Computed values

Formula  Symmetry  Case  lab value  Method  Remark  Result
TiMo3S8  P-6m2, no. 187  biaxially strained by -1% in the (0001) plane  -  r2SCAN+D3(BJ)  -  unit-cell parameter a 3.172 Å; cell length c 24.55 Å; theoretical density 4.596 g/cm³; avg. NN distance r_NN 2.398 Å; minimum distance from Mo to its nearest neighbors 2.400 Å; distance from molybdenum to the furthest atom in its first coordination sphere 2.401 Å
C11b FeAl2  -  -  -  GGA-PBE  -  average volume per atom 13 Å³ per atom
2H-MoTe2  P63/mmc  +1.2% uniaxial strain along [1-100]  -  rVV10  -  lowest zone-centre optic mode frequency (negative when imaginary) 22.52 cm^-1
Cu3Au-type Ni3Mn  -  biaxially strained by -0.5% in the (111) plane  -  MACE-MPA-0 (machine-learned potential)  -  strain energy per atom 0.730 meV atom⁻¹; average in-plane stress (tensile positive) -2.065 GPa
ordered Hf0.25Zr0.75O2  P-42m, no. 111  -3% biaxial strain in (110), no Poisson relaxation  -  GGA-PBEsol  -  avg. NN distance r_NN 2.060 Å; minimum distance from Hf to its nearest neighbors 2.026 Å
rutile MgF2  P42/mnm  -  highest zone-centre phonon 515 cm⁻¹ (polarized Raman scattering at room temperature)  r²SCAN  without LO-TO splitting  ω_max(Γ) 518 cm^-1
HfSSe  C2/m, no. 12  applied [010]–[001] shear of +0.75%  -  optB88-vdW  -  calculated bandgap energy 0.7 eV
Ta4Nb2N3  Cm  +2% biaxial strain in the (001) plane, other dimensions held  -  GGA-PBE  -  DOS within ~0.2 eV of E_F 0.390 states/eV per atom